Computed values

We ran PET-OMat-S (machine-learned potential) on monoclinic ordered CoNiSi0.5Ge1.5 (Pm, no. 6) (1/1 superlattice) and found that its volume is 13.1 Å³/atom.
When trigonal ordered ZnS0.5Te0.5 (P3m1, no. 156) is calculated with DFT (PBE), the volume is 24.6 Å³/atom.
When a nanosheet of Bi2SeTe2 (2L, parallel orientation, Te eclipsing Te) is calculated with revPBE+D3(BJ) (remark: doubtful), the ionization energy is 5.46 eV.
We ran DFT (PBE) on tetragonal Cu2MnSnSe2S2 (P-421m, no. 113) (2/2 superlattice) and found that its formation energy is -0.37 eV/atom.
When tetragonal ordered Ba0.5Sr0.5TiO3 (P4/mmm, no. 123) (1/1 superlattice) is calculated with DFT (PBEsol), the mean electron effective mass is 0.55 m_e.
When HfZrCN (P3m1) (1 + 1 superlattice) is calculated with r2SCAN meta-GGA (remark: doubtful: it includes the strain energy of another functional's geometry), the formation energy is -1.42 eV/atom.
When a nanosheet of WSTe (bilayer, one layer rotated by 180°, S directly above W) is calculated with DFT-LDA (remark: doubtful), the work function is 3.31 eV.
We ran DFT (PBE) on monoclinic Ru2NiPtGeSi3 (Pm, no. 6) (1/1 superlattice) and found that its density is 9.036 g/cm³, its mean distance to the nearest neighbour is 2.419 Å, its lattice constant a is 5.671 Å, its lattice constant b is 3.143 Å, its lattice constant c is 6.319 Å and its β of the conventional cell is 90.77 °.
When V4C2AsP (P-3m1) (2 + 2 superlattice) is calculated with MS2 (remark: doubtful: it includes the strain energy of another functional's geometry), the formation energy is -0.62 eV/atom.
When a nanosheet of ZrSSe (double layer, interlayer rotation 180°, S–S eclipsed across the interface) is calculated with DFT-LDA, the binding energy of the two layers is 0.184 J/m².
We ran r2SCAN meta-GGA on NaAgCl2 (P4/mmm) (3 + 3 superlattice) and found that its formation energy is -1.36 eV/atom.
We ran r2SCAN meta-GGA on orthorhombic ordered Cd0.5Zn0.5S0.75Te0.25 (Pmm2, no. 25) (remark: doubtful: it includes the strain energy of another functional's geometry) and found that its formation energy is -0.75 eV/atom.
We ran DFT-LDA on tetragonal ordered Sn0.5Ge0.5Se0.5Te0.5 (P4mm, no. 99) (remark: doubtful: it includes the strain energy of another functional's geometry) and found that its formation energy is -0.23 eV/atom.
We ran SevenNet-l3i5 (machine-learned potential) on monoclinic Na6ZnAlSn (Cm, no. 8) (1/1 superlattice) and found that its elastic Debye temperature is 153.2 K.
When a nanosheet of lead dibromide (PbBr2) (bilayer, 180° twist, Br above subsurface Br) is calculated with DFT-LDA, the computed band gap is 2.51 eV.
When a nanosheet of Cd2AsI (parallel-stacked bilayer with I in the hollow position) is calculated with revPBE+D3(BJ)+SOC, the ionization energy is 3.98 eV.
We ran DFT (PBEsol) on monoclinic YScAlN3 (P2/m, no. 10) (1/1 superlattice) and found that its volume is 11.4 Å³/atom.
When Nb2CN (P-6m2) (4 + 4 superlattice) is calculated with r2SCAN meta-GGA, the volume is 11.2 Å³/atom.
When a nanosheet of PtSSe (double layer, interlayer rotation 180°, Se–Se eclipsed across the interface) is calculated with DFT-LDA (remark: doubtful), the electron affinity is 5.43 eV.
When Al2AsSb (R3m) is calculated with revTPSS, the hole mass (harmonic mean over directions) is 0.220 m_e.
We ran r2SCAN+D3(BJ) on a nanosheet of indium monotelluride (InTe) and found that its electron affinity is 3.71 eV.
When monoclinic ordered In0.5Al0.25Ga0.25Sb0.5As0.5 (Pm, no. 6) (1/1 superlattice) is calculated with DFT (PBE) (remark: doubtful: it includes the strain energy of another functional's geometry), the formation energy is -0.21 eV/atom.
We ran DFT (PBE) on diamond-cubic Ge (Fd-3m) and found that its volume is 24.0 Å³/atom. Experiment gives it a volume of 22.63 Å³/atom (298 K, diffraction).
When YHfC4 (Pmmm) is calculated with DFT (PBEsol), the formation energy is 0.18 eV/atom.
We ran r2SCAN meta-GGA on monoclinic ordered Cd0.25Mg0.75Se0.5S0.5 (Pm, no. 6) (2/2 superlattice) and found that its density is 3.380 g/cm³, its mean distance to the nearest neighbour is 2.500 Å, its lattice constant a is 7.179 Å, its lattice constant b is 4.151 Å, its lattice constant c is 13.43 Å and its β of the conventional cell is 90.03 °.
We ran LDA+U on a sheet of CoBr2 (two layers, turned 180°, Br over a deeper Br) and found that its electron affinity is 4.80 eV.
We ran DFT (PBEsol) on trigonal ordered Si0.75Sn0.25 (P3m1, no. 156) and found that its volume is 23.3 Å³/atom.
We ran r2SCAN meta-GGA on tetragonal NaInSe2 (I-42d, no. 122) and found that its formation energy is -1.00 eV/atom.
When zinc blende gallium(III) phosphide (F-43m, no. 216) is calculated with GFN1-xTB (tight binding), the volume is 22.5 Å³/atom. As measured, it has a volume of 20.24 Å³/atom (diffraction).
We ran PET-OMat-S (machine-learned potential) on trigonal Al3AsSb2 (P3m1, no. 156) and found that its bulk modulus is 53 GPa.
When a nanosheet of PtClBr (bilayer, one layer rotated by 180°, Br directly above Pt) is calculated with PW91, the computed band gap is 0.00 eV.
We ran r2SCAN+rVV10 on a sheet of InGaSe2 (two layers, parallel, Se over Se) and found that its computed smallest direct gap is 1.676 eV.